Computed values

crystal, space group, system, experiment, method, remark, result
rhombohedral ordered Ge₀.₇₅Si₀.₂₅O₂, No. 148, -2.4% biaxial strain in the (0001) plane, -, DFT (PBEsol), -, V/N 8.1 Å³ per atom
hcp Co, P63/mmc, "+1.6% biaxial strain in the (0001) plane, other dimensions held", -, PW91, doubtful, average Fermi velocity 3.264 10⁵ m/s; E_strain 8.927 meV atom⁻¹
BiNbSe₄, -, 2D sheet, -, SCAN, -, work function Φ 5.63 eV
3R-tungsten disulfide, No. 160, -2.4% biaxial strain in the (0001) plane, "WS2 (single-layer 2H, P63/mmc): hole mass = 0.45 m_e (monolayer, doped, 85 K, ARPES)", GFN1-xTB (tight binding), -, direction-averaged hole mass mh (harmonic mean) 0.715 m_e; E_strain 15.44 meV atom⁻¹; ⟨σ∥⟩ (tension positive) -6.349 GPa
TaIrCo2, P4/mmm, -, -, DFT (PBEsol), -, ΔEf -0.42 eV atom⁻¹
rhombohedral Zr₅CN₄, No. 166, -, -, DFT (PBE), -, ΔEf -1.61 eV atom⁻¹
Ge3Si7, Imm2, +3% biaxial strain in the (001) plane, -, PET-OMAD-S (machine-learned potential), -, E_strain 14.27 meV atom⁻¹; ⟨σ∥⟩ (tension positive) 3.530 GPa
ZrSi2O6, C222, +3.6% biaxial strain in the (001) plane, -, DFT (PBE), -, conduction-band effective mass 0.72 m_e
monoclinic Ge₃Hf₃N₈, No. 5, -, -, DFT (PBE), -, V/N 12.7 Å³ per atom
tetragonal BaPbSn₂O₆, No. 123, -, -, r2SCAN meta-GGA, -, conduction-band effective mass 0.23 m_e
Ga3AlIn2N6, P31m, +3% uniaxial strain along [1-100], -, GFN1-xTB (tight binding), -, E_strain 4.534 meV atom⁻¹; uniaxial normal stress (compression negative) 3.415 GPa
Zn2As2O7, C2/m, -, -, DFT (PBE), -, volumetric mass density 4.744 g/cm^3; ⟨dNN⟩ 1.777 angstrom; a-axis lattice constant 6.782 angstrom; lattice parameter b 8.603 angstrom; cell parameter along the c axis 4.874 angstrom; β angle of the conventional unit cell 104.9 degrees